DFT-HSE06 gives ordered AlP<sub>0.5</sub>As<sub>0.5</sub> (P3m1) a calculated smallest direct gap of 2.559 eV.

DFT-PBE predicts that YScAlInN4 (Cm) (-2.4% uniaxial strain along [001]) has a volume of 12.1 Å³/atom.

PET-OMat-S+D3(BJ) (machine-learned potential) predicts that orthorhombic SiS<sub>2</sub> has a volume of 23.8 Å³/atom. Experimentally, it has a volume of 24.65 Å³/atom (diffraction).

PBE0@PBE gives Ba2SbPO6 (Fm-3m) a calculated smallest direct gap of 4.890 eV.

PW91 predicts that ordered Sn<sub>0.0625</sub>Si<sub>0.4375</sub>Ge<sub>0.5</sub> (P-4m2) has a transverse speed of sound in a polycrystal of 3.547 km/s and an elastic Debye temperature of 410.4 K.

PET-MAD-S 1.6 (machine-learned potential) gives ordered Zr<sub>0.75</sub>Ti<sub>0.25</sub>N (P4/mmm) a lowest optical phonon at the zone centre (negative if imaginary) of 121.0 cm⁻¹.

optB88-vdW predicts that Mg<sub>4</sub>VN<sub>4</sub> (P-43m) (ε<sub>biax</sub> = -2.4% in the (110) plane) has a net magnetic moment of 0.11 μB/atom.

MACE-MPA-0 (machine-learned potential) predicts that Ta3Nb3C2B4 (P-3m1) (remark: without LO-TO splitting) has a highest zone-center phonon frequency of 687 cm-1.